Computed values

VO2 (vanadium oxide), (100) thin film, around 9 angstroms thick, outermost oxygen swapped out for sulfur by PBE -> total magnetic moment per atom 0.33 μB per atom
intermetallic Hf2Pd(100) (I4/mmm, No. 139), 4.9-Å-thick slab by CHGNet 0.3.0 (machine-learned potential) -> surface energy σ 1.60 J m-2
HfWO4 (hafnium tungsten oxide) (P4/mmm, No. 123), (101) slab, 8.6-Å-thick slab by PBEsol -> mean NN distance 2.064 angstrom, geometric slab thickness excluding atomic radii 7.515 angstrom, minimum atomic pair distance r_min 1.952 angstrom
CaBe2Ge2 (calcium beryllium germanide) (P4/nmm, No. 129) by LDA -> electronic density of states near the Fermi level (within about 0.2 eV) 0.168 states/eV per atom
ilmenite CoTiO3 by PBEsol -> calculated band gap E_g 0.00 eV; vs experiment: band gap 2.25 eV
AgBiAsI(11-20) (R3m, No. 160), 12.5-Å-thick slab by PBEsol (remark: doubtful: the cells may differ in a second way, such as a distortion that only some of them made, so their differences needn't come from the stated change) -> IP 4.97 eV
WSSe (Cm, No. 8), atomically thin sheet, 2-layer stack by PBE+D3(BJ) -> mean NN distance 2.449 angstrom, out-of-plane distance between the outermost atoms 9.688 angstrom, average interlayer spacing 6.283 angstrom
PbSn4Se5 (lead tin selenide) (I4/mmm, No. 139), (100) slab, 4.2-Å-thick slab by r2SCAN+rVV10 (remark: doubtful: it includes the strain energy of another functional's geometry) -> surface energy σ 0.29 J m-2
orthorhombic PdSi(001), 9.2-Å-thick slab by PBEsol -> electronic density of states near the Fermi level (within about 0.2 eV) 0.450 states/eV per atom
ordered W0.5Mo0.5Si2(110) (C2/m, No. 12), 6.0-Å-thick slab by PBE -> mean NN distance 2.537 angstrom, geometric slab thickness excluding atomic radii 4.656 angstrom, minimum atomic pair distance r_min 2.520 angstrom
intermetallic Pd2Ni3(001) (C2/m, No. 12), 10.9-Å-thick slab by LDA -> work function Φ 4.97 eV
SrPbF4 (strontium lead fluoride) (R-3m, No. 166), (11-20) slab, 6.3-Å-thick slab by PBE -> IP 5.95 eV
δ′-Ti2N (I41/amd), neutral N vacancy, 30-atom cell, N-rich by WC (remark: doubtful: it includes the strain energy of another functional's geometry) -> defect formation energy 5.28 eV
ordered MoSe0.5Te1.5 (P3m1, No. 156), neutral Te-site vacancy (site 2 of 3), 24-site supercell by vdW-DF-cx (remark: doubtful) -> total magnetization of the cell 0.122 μ_B, maximum site-projected spin moment 0.044 μ_B
alpha-V2O5 (Pmmn) by PBE+D3(BJ) -> average volume per atom 12.9 Å³/atom; vs experiment: volume 12.80 Å³/atom (292 K, diffraction)
ordered Ge0.5Sn0.5O2 (Cmmm, No. 65) by PBE -> calculated band gap E_g 0.71 eV
W2MoS4Se2 (Cm, No. 8) by MACE-MPA-0+D3(BJ) (machine-learned potential) -> E_form -0.84 eV per atom
ordered Sn0.5Ge0.5Se (P4/mmm, No. 123) by r2SCAN+rVV10 (remark: doubtful: the cell and its end members may not have kept one structure) -> mixing energy relative to SnSe and GeSe in the Fm-3m structure 32.00 meV atom⁻¹
full-Heusler Co2MnGa(110), 8.0-Å-thick slab by PBEsol (remark: doubtful) -> total magnetic moment per atom 1.14 μB per atom
Ta2SiGe (Imm2) by PBE -> lattice constant a 3.231 angstrom, length of lattice vector b 8.082 angstrom, length of lattice vector c 5.077 angstrom
ordered AlP0.2As0.8(010) (Cm, No. 8), 8.0-Å-thick slab by PBE (remark: doubtful: it includes the strain energy of another functional's geometry) -> surface energy σ 0.73 J m-2
ordered AlAs0.125P0.375Sb0.5 (I-4m2, No. 119) by PET-MAD-S 1.6 (machine-learned potential) -> B_0 62 GPa
NaBaSrO6Cl (F-43m, No. 216) by PBEsol (remark: doubtful) -> relative permittivity ε_r (electronic contribution, averaged over directions) 3.856
ordered Sn0.25Ge0.75(11-20) (R3m, No. 160), hydrogen-terminated film, 6.3 Å thick by PBEsol -> IP 4.60 eV